DFT-LDA gives Fe4C (Pm-3m) (remark: doubtful) a unit-cell parameter a of 3.645 Å. DFT (PBEsol) predicts that ordered BaGe0.5Si0.5 (Amm2) has a unit-cell parameter a of 4.168 Å, a cell parameter along the b axis of 4.984 Å, a unit-cell parameter c of 11.98 Å, a density of 5.009 g/cm³, a mean NN distance of 2.966 Å and a shortest interatomic contact of 2.548 Å. DFT (PBEsol) predicts that Pt_Pd in Cs2PdF6 (Fm-3m) (1 in every 4 substituted) has a unit-cell parameter a of 8.958 Å, a ⟨d⟩ from the doped site to its 6 NNs of 1.944 Å and a per-atom volume change ΔV/V_0 of 0.182 %. r2SCAN meta-GGA gives P_S (site 4 of 5) in 15R-ZnS (1 in every 20 substituted) a unit-cell parameter a of 3.802 Å, a unit-cell parameter c of 46.97 Å, a ⟨d⟩ from the doped site to its 4 NNs of 2.322 Å and a per-atom volume change ΔV/V_0 of 0.118 %. rev-vdW-DF2 predicts that ordered GeS0.5Se0.5 (Pmc2_1) has a unit-cell parameter a of 3.787 Å, a cell parameter along the b axis of 4.357 Å, a unit-cell parameter c of 10.81 Å, a density of 4.770 g/cm³, a mean NN distance of 2.485 Å and an average spacing between neighboring layers of 5.407 Å. DFT (PBE) predicts that Cu substituting for Co in fluorite-type CoSi2 (Fm-3m) (1 in 8) has a unit-cell parameter a of 5.394 Å, a ⟨d⟩ from the doped site to its 8 NNs of 2.410 Å and a per-atom volume change ΔV/V_0 of 1.236 %. DFT (PBEsol) predicts that As_Si (site 2 of 2) in R8 Si (x_As = 6.25%) has a unit-cell parameter a of 9.445 Å, a unit-cell parameter c of 5.594 Å, a ⟨d⟩ from the doped site to its 4 NNs of 2.449 Å and a per-atom volume change ΔV/V_0 of 1.106 %. DFT (PBE) predicts that Sb_S (4-fold site) in CdBiS2Br (C2/m) (1 in every 12 substituted) has a unit-cell parameter a of 13.25 Å, a cell parameter along the b axis of 4.079 Å, a unit-cell parameter c of 9.958 Å, a ⟨d⟩ from the doped site to its 4 NNs of 2.935 Å and a per-atom volume change ΔV/V_0 of 3.040 %. PBE+D3(BJ) predicts that As_P in P (Cmce) (1 in every 24 substituted) has a unit-cell parameter a of 3.332 Å, a cell parameter along the b axis of 10.23 Å, a unit-cell parameter c of 4.198 Å, a ⟨d⟩ from the doped site to its 3 NNs of 2.366 Å and a per-atom volume change ΔV/V_0 of 1.205 %. DFT (PBEsol) predicts that Ge2Si5C (Pmm2) has a unit-cell parameter a of 3.705 Å, a cell parameter along the b axis of 7.426 Å and a unit-cell parameter c of 5.229 Å. PBE+D3(BJ) gives ordered GaSe0.5S0.5 (R3m) a unit-cell parameter a of 3.694 Å and a unit-cell parameter c of 23.40 Å. DFT (PBEsol) gives N_C in In2CS (P3m1) (1 in every 9 substituted) a unit-cell parameter a of 3.783 Å, a unit-cell parameter c of 6.633 Å, a ⟨d⟩ from the doped site to its 4 NNs of 2.226 Å and a per-atom volume change ΔV/V_0 of 0.141 %. DFT (PBEsol) gives Se substituting for As in CdGePAs (R3m) (1 in 7) a unit-cell parameter a of 4.091 Å, a unit-cell parameter c of 20.15 Å, a ⟨d⟩ from the doped site to its 4 NNs of 2.575 Å and a per-atom volume change ΔV/V_0 of 0.511 %. DFT (PBEsol) gives ordered Ge0.75Si0.25 (P3m1) a unit-cell parameter a of 3.960 Å and a unit-cell parameter c of 6.527 Å. rev-vdW-DF2 gives Ta_Mo in 2H-MoTe2 (+1% (0001) epitaxial strain, dopant fraction 1/8) a unit-cell parameter a of 3.570 Å, a unit-cell parameter c of 13.80 Å, a ⟨d⟩ from the doped site to its 6 NNs of 2.770 Å and a per-atom volume change ΔV/V_0 of -1.298 %. rev-vdW-DF2 gives Zr_Sc in Sc2Ge2S5 (P-3m1) (1 in every 8 substituted) a unit-cell parameter a of 3.762 Å, a unit-cell parameter c of 15.18 Å, a ⟨d⟩ from the doped site to its 6 NNs of 2.617 Å and a per-atom volume change ΔV/V_0 of 0.013 %. PBE+D3(BJ) predicts that W2MoS5Se (Cm) has a unit-cell parameter a of 12.32 Å, a cell parameter along the b axis of 3.178 Å, a unit-cell parameter c of 9.544 Å, a density of 7.309 g/cm³, a mean NN distance of 2.415 Å and a lattice angle β of the conventional cell of 121.2 °. DFT (PBEsol) gives In6Sn (C2/m) a unit-cell parameter a of 22.48 Å, a cell parameter along the b axis of 4.961 Å, a unit-cell parameter c of 3.244 Å, a density of 7.437 g/cm³, a mean NN distance of 3.198 Å and a lattice angle β of the conventional cell of 94.52 °. DFT (PBEsol) predicts that ordered Sc0.25In0.25Al0.5N (I-4) ((001) biaxial strain, ε_∥ = -1%) has a unit-cell parameter a of 4.640 Å and a unit-cell parameter c of 9.198 Å. r2SCAN meta-GGA gives Ge substituting for Al (site 2 of 3) in GaAlAs2 (P3m1) (8.33% Ge) a unit-cell parameter a of 4.007 Å, a unit-cell parameter c of 19.78 Å, a ⟨d⟩ from the doped site to its 4 NNs of 2.521 Å and a per-atom volume change ΔV/V_0 of 0.382 %. DFT (PBEsol) predicts that Cu substituting for Ni in Ni2B (I4/mcm) (1 in 16) has a unit-cell parameter a of 4.930 Å, a unit-cell parameter c of 4.213 Å, a ⟨d⟩ from the doped site to its 15 NNs of 2.458 Å and a per-atom volume change ΔV/V_0 of 0.520 %. DFT (PBE) gives PtPdSi2 (Pmc2_1) a unit-cell parameter a of 3.557 Å, a cell parameter along the b axis of 6.085 Å, a unit-cell parameter c of 5.624 Å, a density of 9.757 g/cm³, a mean NN distance of 2.447 Å and a shortest interatomic contact of 2.428 Å. As measured, LiZnAs (F-43m) has a = 5.924 Å (fluorite) and a density of 4.58 g/cm³ (zincblende). DFT (PBE) gives half-Heusler LiZnAs a unit-cell parameter a of 5.972 Å, a density of 4.591 g/cm³, a mean NN distance of 2.586 Å and a mean bond length at the As site for 8-fold coordination of 2.586 Å. r2SCAN+D3(BJ) gives P_S in TaMoSSe3 (P3m1) (1 in every 4 substituted) a unit-cell parameter a of 3.353 Å, a unit-cell parameter c of 12.75 Å, a ⟨d⟩ from the doped site to its 3 NNs of 2.431 Å and a per-atom volume change ΔV/V_0 of 0.269 %. When LaFe4P12 (Im-3) is measured, a = 7.832 Å (powder). DFT (PBEsol) predicts that LaFe4P12 (Im-3) has a unit-cell parameter a of 7.743 Å. Measurements on MoO3 (P21/m) find a = 3.954, b = 3.687, c = 7.095 Å (on the paper's own axes). Measurements on MoO3 (Pnma) find a density of 4.696 g/cm³ (299 K). rev-vdW-DF2 gives MoO3-II a unit-cell parameter a of 3.902 Å, a cell parameter along the b axis of 3.703 Å, a unit-cell parameter c of 7.257 Å, a density of 4.686 g/cm³, a mean NN distance of 1.770 Å and a lattice angle β of the conventional cell of 103.4 °. DFT (PBE) gives Sn_Ga in Ni3Ga (Pm-3m) (1 in every 8 substituted) a unit-cell parameter a of 3.605 Å, a ⟨d⟩ from the doped site to its 12 NNs of 2.604 Å and a per-atom volume change ΔV/V_0 of 1.701 %. r2SCAN meta-GGA predicts that ordered Sc0.25Al0.75N (P3m1) has a unit-cell parameter a of 3.195 Å, a unit-cell parameter c of 10.28 Å, a density of 3.322 g/cm³, a mean NN distance of 1.912 Å and a shortest interatomic contact of 1.882 Å. As measured, FePS3 (C2/m) has a = 5.947, b = 10.3, c = 6.722 Å (monoclinic C2/m layered, diffraction, on the paper's own axes). rev-vdW-DF2 predicts that FePS3 (C2/m) has a unit-cell parameter a of 5.831 Å, a cell parameter along the b axis of 10.15 Å, a unit-cell parameter c of 6.566 Å and a lattice angle β of the conventional cell of 107.1 °. DFT (PBE) predicts that Pb_Zr in ZrNbC2 (P4/mmm) (1 in every 8 substituted) has a unit-cell parameter a of 3.262 Å, a unit-cell parameter c of 4.612 Å, a ⟨d⟩ from the doped site to its 6 NNs of 2.373 Å and a per-atom volume change ΔV/V_0 of 1.486 %. r2SCAN meta-GGA predicts that Hf_Sc (site 1 of 2) in ordered Sc0.5In0.25Al0.25N (Cm) (x_Hf = 25%) has a unit-cell parameter a of 10.45 Å, a cell parameter along the b axis of 3.138 Å, a unit-cell parameter c of 5.468 Å, a ⟨d⟩ from the doped site to its 6 NNs of 2.232 Å and a per-atom volume change ΔV/V_0 of 0.366 %. When TiPtGe (F-43m) is measured, a = 5.935 Å (powder, diffraction). DFT (PBEsol) predicts that half-Heusler TiPtGe has a unit-cell parameter a of 5.920 Å, a density of 10.10 g/cm³, a mean NN distance of 2.563 Å and a shortest interatomic contact of 2.563 Å.